Simulation summary

Calculations on Cs₂KMgCl₅ (Pmm2) with r²SCAN+rVV10 yield a ρ of 2.95 g/cm³, a decomposition energy (negative if stable) of 38 meV per atom and a cohesive energy E_c of 3.50 eV/atom. With HSEsol, we obtain for KMgInSb2 (P2/m) a net magnetization of 0.00 μB/atom. With HSEsol, we obtain for Rb₂CuSb (Cmme) a heat of formation of -0.31 eV/atom. Calculations on In₂ZrBr₆ (Fm3̄m) with HSE06 yield a calculated E_g of 3.32 eV. Calculations on MnP₂O₆ (Ibam) with r²SCAN+rVV10 yield a site magnetic moment (max.) of 4.06 μB, a magnetization of 0.00 T and a ferromagnetic stabilization energy relative to the lowest competing magnetic order of -5.3 meV per magnetic atom. Calculations on CsRb₂Au₃Te₃ (R3̄c) with r²SCAN+rVV10 yield a net magnetization of 0.00 μB/atom. Calculations on TlTaS₃ (P6₃mc) with r²SCAN yield a ρ of 6.31 g/cm³, a decomposition energy (negative if stable) of 64 meV per atom and a cohesive energy E_c of 4.65 eV/atom. Calculations on double perovskite La₂NiTiO₆ with r²SCAN yield a calculated smallest valence-to-conduction band separation at the same k-point of 2.81 eV. With PBE+D3, we obtain for MgVO₂ (C2/m) an atomic volume of 9.4 Å³/atom. Calculations on ZnBe₃Se₄ (P4̄3m) with HSE06 yield a calculated E_g of 3.56 eV. Calculations on LiBF₄ (Cc) with TASK yield a calculated E_g,dir^TASK − E_g,fund^TASK of 0.01 eV. With r²SCAN+U, we obtain for LaGdFe₂O₆ (Pmn2₁) a heat of formation of -2.82 eV/atom. Calculations on BaAlBO₄ (I4̄) with r²SCAN yield a net magnetization of 0.00 μB/atom. Calculations on YScO₃ (R3c) with HSE06 yield a calculated E_g of 6.27 eV. Experiment gives YScO3 (phase not stated) a band gap of 5.8 eV (film, co-sputtered on Ge). With r²SCAN+rVV10, we obtain for KC₈Br (P2₁/m) a net magnetization of 0.00 μB/atom. With PBE, we obtain for α-Gd₂S₃ a ρ of 6.11 g/cm³, a decomposition energy (negative if stable) of 8 meV per atom and a cohesive energy E_c of 5.41 eV/atom. Experiment gives it a density of 6.15 g/cm³ (orthorhombic). Calculations on LiCoGa₂ (Fm3̄m) with r²SCAN yield an incompressibility of 118 GPa. Calculations on Cs₂ZrF₆ (P3̄m1) with r²SCAN0 yield a calculated smallest valence-to-conduction band separation at the same k-point of 10.61 eV, a ρ of 4.47 g/cm³ and a decomposition energy (negative if stable) of -31 meV per atom. With r²SCAN, we obtain for CeYNi₂P₂ (P3̄m1) an incompressibility of 125 GPa. With PBE, we obtain for Li₂NiW₂O₈ (P1̄) a site magnetic moment (max.) of 1.54 μB, a magnetization of 0.00 T and a ferromagnetic stabilization energy relative to the lowest competing magnetic order of -14 meV per magnetic atom. When it is measured, the ordered moment is 1.8 μB (triclinic, for Ni, 1.5 K, neutron powder diffraction). With r²SCAN+rVV10, we obtain for CsLuO₂ (P4/nmm) a ρ of 6.91 g/cm³ and a cohesive energy E_c of 5.67 eV/atom. In the lab, CsLuO2 (phase not stated) shows a density of 7.8 g/cm³. With r²SCAN, we obtain for Nb₂SnC MAX phase an atomic volume of 15.9 Å³/atom. With r²SCAN, we obtain for NaOH (Pbcm) a shear modulus G of 26 GPa and a Young's modulus E of 66 GPa. Calculations on Na₂ZnPo₂ (Ibam) with r²SCAN+rVV10 yield a heat of formation of -0.68 eV/atom. Calculations on YGaGe (P3m1) with r²SCAN yield an atomic volume of 21.0 Å³/atom. Calculations on TiCl (C2/m) with r²SCAN linear response yield a Weiss temperature from linear-response exchange parameters of -1391 K. With r²SCAN, we obtain for CaAuAl (Pnma) an atomic volume of 21.2 Å³/atom. Calculations on ThAu₂ (P6/mmm) with r²SCAN yield a heat of formation of -0.78 eV/atom. Calculations on ScAlN₂ (R3̄m) with HSE06 yield a heat of formation of -1.62 eV/atom. Calculations on Mn3Fe2B2 (Amm2) with PBE yield an atomic volume of 9.6 Å³/atom. With r²SCAN+U, we obtain for Ba₂CoGeO₆ (P2₁) a site magnetic moment (max.) of 2.94 μB, a magnetization of 0.00 T and a ferromagnetic stabilization energy relative to the lowest competing magnetic order of -3.6 meV per magnetic atom. With HSEsol, we obtain for KSr₃GeCl₃ (Pm3̄m) a net magnetization of 0.00 μB/atom.